Calculated properties

We ran r2SCAN on Na3CuAg2As2 (space group C2/m) and found that its crystallographic density Dx is 4.76 g cm⁻³, its energy relative to competing phases is 11 meV per atom and its atomization energy per atom is 2.69 eV/atom.
We ran r2SCAN, against HSE06's band edges on Se on Br's site in Li3MgCd2Te3Br3 (space group Pmn21) and found that its acceptor transition level of the dopant relative to the valence-band maximum is 0.22 eV and its ionization energy of the deepest defect level, measured from the nearer band edge is 0.22 eV.
When NbNiF8 (space group P2/c) is calculated with HSE06, the computed band gap is 2.25 eV.
We ran r2SCAN+rVV10 on the (221) CsCl-type PdLu surface and found that its electron work function is 3.41 eV.
When CaSrKNF2 (space group P21/m) is calculated with r2SCAN, the magnetic moment per atom is 0.00 μB per atom.
We ran r2SCAN+rVV10 on gallium(III) sulfide (Ga2S3) (space group P63cm) and found that its volume is 27.8 A^3/atom. Experimentally, Ga2S3 (Cc) has a volume of 21.34 Å³/atom (294 K, diffraction).
We ran r2SCAN+rVV10 on PdNiP4 (space group P21/c) and found that its heat of formation is -0.43 eV/atom.
When zinc sulfide (ZnS) (space group P6422) is calculated with r2SCAN, the shallow-donor binding energy in the hydrogenic effective-mass approximation is 13.0 meV, the orbit radius of a donor electron in the hydrogenic model is 39.3 angstrom and the static relative permittivity εr screening a point charge is 14.0.
We ran r2SCAN+rVV10 on CaY3ZnInSe8 (space group Pmc21) and found that its volume is 28.1 A^3/atom.
We ran r2SCAN+rVV10 on the (01-12) BiSn2Ba surface (space group R-3m) and found that its electron work function is 3.04 eV.
We ran HSE06 on ZnCu8Ba7Si16O48 (space group P1) and found that its computed lowest direct bandgap is 3.85 eV and its crystallographic density Dx is 4.14 g cm⁻³.
We ran r2SCAN on Sc2Ba3Te2O12 (space group Pn-3m) and found that its crystallographic density Dx is 5.90 g cm⁻³ and its atomization energy per atom is 5.39 eV/atom.